Calculated properties

When Co (Fm-3m) is calculated with PBE, the density of states within about 0.2 eV of the Fermi level is 1.125 states/eV per atom, the mean Fermi velocity is 3.795 10⁵ m/s, the spin polarisation near the Fermi level is -73.66 % and the largest spin moment on one atom is 1.670 μB. When Co (cubic close-packed (fcc), nanocrystalline, Fm-3m) is measured, the ordered moment is 1.8 μB (film, 21.6 nm, for Co, 300 K, SQUID magnetometry).
We ran r2SCAN+SOC on ThAu (Cmcm) (+1.5% biaxial strain parallel to (001)) and found that its density of states within about 0.2 eV of the Fermi level is 1.027 states/eV per atom and its mean Fermi velocity is 3.231 10⁵ m/s.